Calculated properties

BaAgAs (P6_3/mmc), under uniaxial strain of +0.75% in the [0001] direction by SevenNet-l3i5+D3(BJ) (machine-learned potential) -> E_strain 0.234 meV/atom, σ (uniaxial, tension positive) 0.367 GPa
sellaite (MgF2), same cell size and shape as FeF2 by MACE-MPA-0 (machine-learned potential) -> bulk modulus K 50 GPa; vs experiment: unstrained MgF2 (rutile, P42/mnm): bulk modulus = 100.99 GPa (single crystal, 298 K, adiabatic, Hill average from single-crystal constants, ultrasonic pulse)
TiNbO4 (I-4m2), -0.8% biaxial strain parallel to (001) by PW91 -> magnetic moment per atom 0.11 μ_B/atom
KLa2VO6 (C2/m) by PBE+U -> magnetic moment per atom 0.00 μ_B/atom
Ga2AlAs2Sb (Imm2), +1.5% uniaxial strain along [100] by r²SCAN -> E_strain 1.783 meV/atom, σ (uniaxial, tension positive) 1.546 GPa
Au2ZnO4 (I41/amd) by r²SCAN -> hole effective mass mh* harmonically averaged over directions 1.756 m_e
ZrTiSnSe6, two-dimensional (2D) nanosheet, +1.2% in-plane biaxial strain by PBEsol -> ionization potential (IP) 5.69 eV
orthorhombic PtGe by PBE -> atomic volume 17.0 Å³ per atom; vs experiment: volume = 16.08 Å³/atom (diffraction)
BaSrTiNbO6 (F-43m) by SevenNet-l3i5 (machine-learned potential) (remark: without LO-TO splitting) -> top zone-centre optical mode 673 cm^-1
ordered Ge0.5Si0.5O2 (P2_1/c), under uniaxial strain of +1% in the [010] direction by PW91 (remark: doubtful: the differences between the cells may be largely numerical noise or rounding) -> electron band mass 0.36 m_e
c-Zr3N4 by MACE-MPA-0 (machine-learned potential) -> lowest q = 0 optical phonon frequency ν_opt (minus sign if imaginary) 116.3 cm^-1
PbTaVS6, two-dimensional (2D) nanosheet by HSE06 -> CBM depth below vacuum 5.37 eV
Ni2GaSb (Pmn21), +2.4% biaxial strain in the (001) plane by PBEsol -> density of electronic states g(E) within roughly 0.2 eV on either side of the Fermi level 0.324 states/eV per atom, E_strain 6.774 meV/atom, mean in-plane stress σ∥ (positive = tensile) 2.727 GPa
Cd3S2Te (P3m1) by vdW-DF -> atomic volume 31.3 Å³ per atom
ordered Sn0.5Ge0.5Te, two-dimensional (2D) nanosheet, +1% in-plane biaxial strain by PET-MAD-S 1.6 (machine-learned potential) (remark: doubtful: it relaxed to a cell whose proportions differ from the given one's by over 8%; without LO-TO splitting) -> top zone-centre optical mode 186 cm^-1
InAlAsN (Pmm2), -0.75% biaxial strain parallel to (001) by PET-OMAD-S (machine-learned potential) (remark: doubtful: it relaxed to a cell whose proportions differ from the given one's by over 8%) -> atomic volume 18.1 Å³ per atom